{"formula": "Sr2Hf3O8", "sg": "C2/m", "xc": "r2SCAN", "remark": "without LO-TO splitting", "highest zone-center phonon [cm-1]": 662}
{"formula": "Mg3MoO6", "sg": "R3", "xc": "HSE06", "least vertical distance from the electrons' band to the next, near its edge, in HSE06, up to 5 eV [eV]": 0.19}
{"formula": "K2Sc2B2TeO10", "sg": "P21/c", "xc": "r2SCAN", "magnetic moment [μB/atom]": 0.00}
{"formula": "CeNi2GeN", "sg": "Cmcm", "xc": "r2SCAN", "volume [Å³/atom]": 13.8}
{"formula": "DyFeO3 orthoferrite", "xc": "r²SCANh", "remark": "4f levels left out", "calculated least direct gap [eV]": 3.06, "calculated band gap with spin-orbit coupling [eV]": 3.05, "experiment": "DyFeO3 (Pnma): band gap = 2.1 eV (nanostructure)"}
{"formula": "Cs2CdSnO4", "sg": "I-4", "xc": "r²SCAN+rVV10", "magnetic moment [μB/atom]": 0.00}
{"formula": "Be2SnGeP4", "sg": "I-4", "case": "(001) surface", "xc": "r2SCAN", "remark": "may be polar", "surface energy [J/m2]": 1.15}
{"formula": "KCu4S3", "sg": "P4/mmm", "case": "(101) surface", "xc": "r2SCAN", "work function [eV]": 3.93}